DFT results

Compound	Symmetry	Method	Computed smallest direct gap [eV]	measured
hexagonal In2PBr	P-6m2, #187	LDA	0.518	-
rhombohedral SnLi2TeO6	R3, #146	HSE06	3.732	SnLi2TeO6 (Pnn2): band gap = 4.0 eV